MACE-MPA-0 (machine-learned potential) run on Cr₂Ru₃Rh₃Cd₄ (Pmmm) finished: B0 = 145 GPa
r2SCAN meta-GGA run on Sc₂Cr₂CSi₂ (C2/m), at 8 GPa finished: cell length a = 10.16 Å, b lattice parameter = 3.431 Å, c-axis length = 6.591 Å, theoretical density = 4.584 g/cc, mean distance to the closest neighbouring atom = 2.131 Å, shortest Cr–X distance (X in the first shell) = 1.857 Å
HSE06 hybrid DFT run on NaBa₄Ta₃O₁₂ (Im-3m) finished: cell length a = 8.276 Å, theoretical density = 7.658 g/cc, mean distance to the closest neighbouring atom = 2.168 Å, shortest O–X distance (X in the first shell) = 1.888 Å, longest O–neighbour distance in the first coordination sphere = 2.069 Å
DFT-LDA run on CuAl8 (I4/mmm) finished: density of electronic states g(E) within roughly 0.2 eV on either side of the Fermi level = 0.323 states/eV per atom
HSE06 hybrid DFT run on PtNiGeSi (P4mm) finished: density of electronic states g(E) within roughly 0.2 eV on either side of the Fermi level = 0.169 states/eV per atom, average vF = 8.326 10⁵ m/s
DFT (PBEsol) run on In₂AlP₃ (I4/mmm), on the lattice of In2AlAs3 finished: density of electronic states g(E) within roughly 0.2 eV on either side of the Fermi level = 0.527 states/eV per atom
GAM run on BaVH6 (R-3) (remark: doubtful) finished: density of electronic states g(E) within roughly 0.2 eV on either side of the Fermi level = 0.838 states/eV per atom, spin polarization P close to the Fermi level = 95.37 %, largest on-site spin moment = 1.108 Bohr magnetons
r2SCAN+D4 run on He (P6₃/mmc) (remark: doubtful: the cell may not be fully relaxed) finished: V/N = 19 Å^3/atom
rev-vdW-DF2 run on Ga₂B₂N₃As (P3m1), at 4 GPa finished: V/N = 12 Å^3/atom
optB88-vdW run on MgIr₂Ga₂ (P4/mbm) finished: E_form = -0.5 eV atom⁻¹
PET-OMat-S (machine-learned potential) run on ZrNi2Cd3 (P6/mmm) finished: elastic modulus C44 = 47.31 GPa, Voigt-Reuss-Hill Poisson ratio ν_VRH = 0.330, polycrystalline longitudinal sound velocity = 4.398 km s⁻¹, speed of sound (shear waves, polycrystal) = 2.218 km s⁻¹, θD from elastic constants = 281.5 K
HSE06 hybrid DFT run on PdZn (Pmmn) finished: B0 = 122 GPa
DFT (PBEsol) run on GdMn2Si2 (I4/mmm), +0.8% biaxial strain in the (001) plane finished: V/N = 15 Å^3/atom
DFT (PBEsol) run on Mo₃Pt₅ (P4/mmm) finished: V/N = 15 Å^3/atom
DFT-LDA run on PbTe (Pm-3m), at 1.5 GPa finished: density of electronic states g(E) within roughly 0.2 eV on either side of the Fermi level = 0.640 states/eV per atom, average vF = 7.327 10⁵ m/s
r2SCAN+rVV10 run on C₁₈H₁₀F₂N₂O₄ (P-1), at 3 GPa finished: V/N = 9 Å^3/atom; vs measured: C18H10F2N2O4 (P-1) at ambient pressure: volume = 10.92 Å³/atom (293 K, diffraction)